According to B3LYP, bismuth(III) telluride (No. 166) has a calculated minimum vertical band gap of 0.912 eV. Measurements on Bi2Te3 (R-3m) find a smallest direct gap of 0.18 eV.
According to GGA-PBEsol, Na3AlP2 (C2/c) (-1.5% biaxial strain in the (001) plane) (remark: doubtful: it relaxed to a cell whose proportions differ from the given one's by over 8%) has a calculated minimum vertical band gap of 1.704 eV.
At the LAK level, rock-salt yttrium mononitride shows a calculated minimum vertical band gap of 1.238 eV. Experiment gives YN (Fm-3m) a smallest direct gap of 1.45 eV (powder, optical absorption edge).
At the HSE06@PBE level, SnSi5Ge6 (No. 115) shows a calculated minimum vertical band gap of 0.855 eV.
At the PBE0@PBE level, AlGa3N4 (No. 156) (uniaxial strain ε = +0.8% along [0001]) shows a calculated minimum vertical band gap of 4.241 eV. Measurements on AlGa3N4 (alloy, P63mc) find a band gap of 3.95 eV (film, 106 nm, 300 K, spectroscopic ellipsometry).
According to GGA-PBE, KSbSe2 (No. 13) (under biaxial strain of -1.5% in the (100) plane) has a calculated minimum vertical band gap of 1.218 eV.
According to HSE, YIn2GaO6 (P-6m2) has a calculated minimum vertical band gap of 3.008 eV.
According to GLLB-SC, GeSi3O8 (No. 65) (under biaxial strain of -0.5% in the (001) plane) has a calculated minimum vertical band gap of 6.487 eV.
At the HSE level, cubic perovskite cesium calcium fluoride shows a calculated minimum vertical band gap of 9.224 eV.
At the PBE+D3(BJ) level, silver aluminum oxide (No. 194) (biaxially strained by +1.5% in the (0001) plane, cell otherwise fixed) shows a calculated minimum vertical band gap of 2.393 eV.
At the HSE06@PBE level, ZrCdN2 (No. 166) shows a calculated minimum vertical band gap of 3.222 eV.
According to HSEsol, PbCrO4 (Pnma) has a calculated minimum vertical band gap of 2.826 eV. Experimentally, PbCrO4 (P21/c) has a band gap of 2.3 eV.
At the TPSS level, Ge3Si5 (No. 156) (+2.25% shear deformation between [1-100] and [0001]) shows a calculated minimum vertical band gap of 0.639 eV.
According to GGA-PBE, Li4Cl3Br (No. 65) (uniaxial strain ε = -1% along [100]) has a calculated minimum vertical band gap of 5.467 eV.
At the GW (G0W0 from PBE) level, 1T-hafnium diselenide (No. 164) shows a calculated minimum vertical band gap of 2.081 eV. In experiments on it, the smallest direct gap is 2.02 eV (1T, reflectivity).
At the r²SCAN level, willemite-II silicon nitride shows a calculated minimum vertical band gap of 4.917 eV. In experiments on Si3N4 (γ, spinel, Fd-3m), the band gap is 5.05 eV (direct).
According to HSE06@PBE, Zn3MgO4 (No. 156) has a calculated minimum vertical band gap of 3.088 eV. Experiment gives Zn3MgO4 (alloy, P63mc) a band gap of 3.83 eV (film, optical absorption).
At the HSE level, In3P2As (No. 119) (under biaxial strain of -0.8% in the (100) plane) shows a calculated minimum vertical band gap of 1.060 eV.
According to HSE, potassium zirconate (No. 62) has a calculated minimum vertical band gap of 5.254 eV.
At the WC level, a freestanding sheet of gallium(II) sulfide (both in-plane lattice constants changed by +1.2%) shows a calculated minimum vertical band gap of 2.075 eV.
According to PBE0, magnesium germanium nitride (No. 156) (under biaxial strain of +1% in the (0001) plane) has a calculated minimum vertical band gap of 2.025 eV. In experiments on MgGeN2 (Pna21), the band gap is 4.28 eV (film, optical transmittance).
According to PBE0, AlGaIn2O6 (No. 146) (at 2.5 GPa) has a calculated minimum vertical band gap of 4.391 eV.
At the GGA-PBEsol level, AlInSbAs (No. 25) shows a calculated minimum vertical band gap of 0.188 eV.
According to GW (G0W0 from PBE), indium(I) bromide (No. 63) has a calculated minimum vertical band gap of 2.078 eV. In experiments on it, the smallest direct gap is 2.33 eV (2 K, polarised reflection).